Q: What does r²SCAN give for Y3BeBS7 in P63?
A: The electronic dielectric permittivity εel (r2SCAN meta-GGA) is 6.14.

Task: estimate the r²SCAN result for the (10-10) surface plane of trigonal LiNi2Ge2 in No. 164 (non-spin-polarized).
Answer: WF 3.30 eV

Q: What does HSEsol give for orthorhombic ZrRuIrGa in No. 47?
A: The theoretical bandgap is 0.00 eV.

Task: estimate the r²SCAN+rVV10 result for tetragonal Cs2Mg24Te25 in No. 119.
Answer: magnetic moment per atom 0.00 μB/atom

Task: estimate the HSE06 result for monoclinic KIr(SO4)2 in No. 12.
Answer: average volume per atom 13.9 Å3/atom

Task: estimate the the study of a defect (r²SCAN+rVV10, against HSE06's band edges, with one trapped carrier's self-interaction removed) result for substitutional P on the S site (PS) in orthorhombic ZnBeS2 in No. 33.
Answer: ΔEf of the defect at midgap under optimal growth conditions for its formation 0.45 eV

Q: What does r²SCAN give for the (0001) surface plane of trigonal Pt2Ag in No. 164 (slab: large)?
A: The adsorption energy E_ads of H at the r2SCAN level is -0.57 eV, the ΔE_OOH* (r2SCAN) is 4.27 eV and the r2SCAN adsorption energy of H relative to that of OOH is -4.83 eV.

Task: estimate the r²SCAN result for O at infinite dilution in orthorhombic HfTiN in No. 65.
Answer: N-site substitutional solution enthalpy of O -5.34 eV, E_sol(O_N) at the solubility limit 0.31 eV and relaxation volume of O on the N site -0.2 Å³

Task: estimate the r²SCAN+rVV10 result for monoclinic Cs2Pt2In in No. 12.
Answer: E_f -0.19 eV atom⁻¹

Task: estimate the r²SCAN result for the (111) surface of half-Heusler MgPtSb in F-43m.
Answer: E_surf 0.90 J m-2

Task: estimate the r²SCAN result for cubic Sr2TiSiO6 in No. 225.
Answer: crystal density 5.35 g cm⁻³, decomposition energy (negative if stable) 85 meV atom⁻¹ and cohesion energy 6.28 eV atom⁻¹

Task: estimate the r²SCAN result for BiF3 in Pnma.
Answer: theoretical bandgap 5.33 eV

Task: estimate the r²SCAN result for the (101) surface plane of triclinic In8Ga3AlAs12 in No. 1.
Answer: E_surf 0.62 J m-2

Task: estimate the r²SCAN result for tetragonal Mg3AsN in No. 140.
Answer: E_f -0.90 eV atom⁻¹

Task: estimate the PBEsol result for mullite-type Bi2Al4O9.
Answer: average volume per atom 11.9 Å3/atom
Experiment gives it a volume of 11.90 Å³/atom (diffraction).

Q: What does r²SCAN+D4 give for tetragonal GeSi4As in No. 88?
A: The crystal density is 3.44 g cm⁻³ and the decomposition energy (negative if stable) is 31 meV atom⁻¹.

Q: What does PBEsol against the same mixture relaxed again give for trigonal Zr21Si6C6N22 in No. 164 (compare: mixture)?
A: The PBEsol energy relative to the mixture of competing phases is 19 meV atom⁻¹.

Q: What does r²SCAN+U+rVV10 give for the (100) surface plane of monoclinic LiCuO2 in No. 12?
A: The ionization potential (IP) is 6.52 eV.

Q: What does PBEsol give for rhombohedral Cs3Ga13As10 in No. 148?
A: The magnetic moment per atom is 0.00 μB/atom.

Q: What does r²SCAN give for the (0001) surface plane of rhombohedral HoScReOs3 in No. 160?
A: The E_surf is 2.48 J m-2.

Q: What does r²SCAN+rVV10 give for KSc21Te32 in P2/m?
A: The E_f is -1.40 eV atom⁻¹.

Q: What does r²SCAN give for monoclinic Li9W11N20 in No. 12?
A: The theoretical bandgap is 0.00 eV.

Q: What does r²SCAN+rVV10 give for the (211) surface plane of orthorhombic TlAsS3 in No. 71?
A: The E_surf is 0.22 J m-2.

Q: What does r²SCAN give for orthorhombic Ca2FeCr2TiO8 in No. 31?
A: The E_f is -2.73 eV atom⁻¹.

Task: estimate the HSE06 result for triclinic Bi16Ge2Si10O47(O2) in No. 1.
Answer: theoretical bandgap 5.01 eV

Task: estimate the G0W0@r²SCAN (with r²SCAN's spin-orbit coupling added) result for cubic Ac3SbTe3 in No. 198.
Answer: smallest direct bandgap in single-shot GW (G₀W₀) with spin–orbit effects 1.46 eV and theoretical energy difference between the lowest direct and fundamental quasiparticle gaps (G₀W₀ including spin–orbit coupling) 0.00 eV

Q: What does r²SCAN give for tetragonal LaRu2Si2 in No. 139?
A: The average volume per atom is 17.9 Å3/atom.

Task: estimate the r²SCAN result for monoclinic Ce2MgZr5N10 in No. 8.
Answer: average volume per atom 12.8 Å3/atom

Task: estimate the HSE06 result for monoclinic Sr4Ag2O5 in No. 12.
Answer: E_f -2.00 eV atom⁻¹

Task: estimate the r²SCAN result for tetragonal BaPtAl3 in No. 107.
Answer: average volume per atom 22.1 Å3/atom

Task: estimate the PBEsol result for the (10-14) surface of ScNbN2 in R-3m.
Answer: E_surf 1.48 J m-2

Q: What does r²SCAN give for monoclinic K2BiCu4O8 in No. 13?
A: The crystal density is 5.17 g cm⁻³, the decomposition energy (negative if stable) is 52 meV atom⁻¹, the cohesion energy is 3.82 eV atom⁻¹ and the DOS at EF is 0.11 per eV per atom.